{"compound": "diamond cubic tin", "system": "(111)-plane biaxial strain: -1%", "method": "DFT (PBEsol)", "average volume per atom [Å³ per atom]": 34.5, "expt.": "unstrained Sn (Fd-3m): volume 34.19 Å³/atom (diffraction)"}